Simulation summary

Within r2SCAN, BaHfSb2O8 (C2/m) is found to have a cell volume per atom of 17.1 A^3/atom.

Within r2SCAN, AuBC<sub>4</sub>N<sub>4</sub> (P-43m, No. 215) is found to have a cell volume per atom of 18.3 A^3/atom.

SrMg<sub>2</sub>N<sub>2</sub> (P-3m1, No. 164) (-0.75% strain applied along the [1-100] axis) was studied in AM05, where its cell volume per atom equals 14.3 A^3/atom.

La<sub>3</sub>AuAl<sub>3</sub>Si<sub>2</sub> (P-62m, No. 189) was studied in PET-OMat-S (machine-learned potential), where its cell volume per atom equals 22.7 A^3/atom.

Within r2SCAN-L, Nb<sub>2</sub>InB<sub>2</sub> (Cmmm, No. 65) is found to have a cell volume per atom of 13.9 A^3/atom.

Zr<sub>2</sub>CoIr<sub>3</sub>In<sub>2</sub> (C222, No. 21) (ε<sub>biax</sub> = +1% in the (010) plane) was studied in r2SCAN, where its cell volume per atom equals 16.8 A^3/atom.

Within vdW-DF3-opt1, Cs<sub>2</sub>PdClBr<sub>3</sub> (Amm2, No. 38) is found to have a cell volume per atom of 38.2 A^3/atom.

Ru<sub>3</sub>Rh<sub>2</sub>Ag (P3m1, No. 156) was studied in optB88-vdW, where its cell volume per atom equals 14.6 A^3/atom.

Within LDA, Co2Sn3Pb (Fmm2) is found to have a cell volume per atom of 17.8 A^3/atom.

Pb<sub>3</sub>Zn<sub>3</sub>SeTe<sub>5</sub> (P3m1, No. 156) (pressurized to 1.5 GPa) was studied in B1WC, where its cell volume per atom equals 32.4 A^3/atom.

BaAuSn (P-6m2) was studied in r2SCAN (remark: doubtful: it relaxed to a cell whose proportions differ from the given one's by over 8%), where its cell volume per atom equals 31.5 A^3/atom.

Within PBEsol, Ba<sub>2</sub>AuP (Fm-3m, No. 225) is found to have a cell volume per atom of 28.9 A^3/atom.

In experiments on YAlO3 (P63/mmc), the volume is 12.34 Å³/atom (diffraction). cubic perovskite YAlO<sub>3</sub> was studied in PBEsol, where its cell volume per atom equals 9.9 A^3/atom.

Hf<sub>2</sub>ZnGa<sub>5</sub> (Cmmm, No. 65) was studied in PBEsol, where its cell volume per atom equals 16.5 A^3/atom.

Within Stillinger-Weber (force field), ordered ZnS<sub>0.2</sub>Se<sub>0.8</sub> (R3m, No. 160) is found to have a cell volume per atom of 22.2 A^3/atom.

Within r2SCAN, ordered Hg<sub>0.6</sub>Zn<sub>0.4</sub>Te (I-4m2, No. 119) is found to have a cell volume per atom of 32.6 A^3/atom.

Sn4SSeTe2 (R-3m) was studied in PBEsol, where its cell volume per atom equals 27.8 A^3/atom.

Experiment gives AgSbF6 (Ia-3) at ambient pressure a volume of 14.70 Å³/atom (diffraction). Within r2SCAN, AgSbF<sub>6</sub> (R-3, No. 148) (pressurized to 6 GPa) is found to have a cell volume per atom of 13.1 A^3/atom.

Si<sub>3</sub>GeSn<sub>2</sub> (I-4m2, No. 119) (ε<sub>biax</sub> = +1% in the (001) plane) was studied in GFN1-xTB (tight binding), where its cell volume per atom equals 25.9 A^3/atom.

AgAuSn4Bi6 (P1) was studied in r2SCAN, where its cell volume per atom equals 37.3 A^3/atom.

Within PBEsol, GaAl2P3 (C222) is found to have a cell volume per atom of 20.4 A^3/atom.

Within HSE06, Sc<sub>3</sub>Au<sub>2</sub>Zn (P4/mmm, No. 123) is found to have a cell volume per atom of 19.3 A^3/atom.

RbLiMgSe<sub>2</sub> (I-4m2, No. 119) was studied in LDA, where its cell volume per atom equals 24.2 A^3/atom.

Within r2SCAN, Na<sub>3</sub>Ba<sub>2</sub>CaP<sub>2</sub>Bi (Amm2, No. 38) is found to have a cell volume per atom of 28.9 A^3/atom.

Within r2SCAN+D3(BJ)-ATM, AlNbO<sub>4</sub> (Pnc2, No. 30) is found to have a cell volume per atom of 10.0 A^3/atom.

Sr<sub>2</sub>SeS<sub>2</sub> (C2/m, No. 12) was studied in r2SCAN+D4, where its cell volume per atom equals 27.0 A^3/atom.

In experiments on SrPbF6 (P42/mmc), the volume is 15.20 Å³/atom (diffraction). SrPbF<sub>6</sub> (R-3m, No. 166) was studied in r2SCAN, where its cell volume per atom equals 14.5 A^3/atom.

MgZn5O6 (P3m1) was studied in PBEsol, where its cell volume per atom equals 11.8 A^3/atom.

Measurements on KAuS (Cmcm) find a volume of 26.89 Å³/atom (diffraction). Within MACE-MPA-0 (machine-learned potential), KAuS (Cmcm, No. 63) (remark: doubtful: it relaxed to a cell whose proportions differ from the given one's by over 8%) is found to have a cell volume per atom of 30.1 A^3/atom.

Within HSE06, La<sub>2</sub>PtMgN (P4/mmm, No. 123) is found to have a cell volume per atom of 21.4 A^3/atom.

MoRuAl (I4mm, No. 107) was studied in LDA, where its cell volume per atom equals 13.7 A^3/atom.

Within r2SCAN, MgTaN<sub>2</sub> (I4<sub>1</sub>/amd, No. 141) is found to have a cell volume per atom of 10.2 A^3/atom.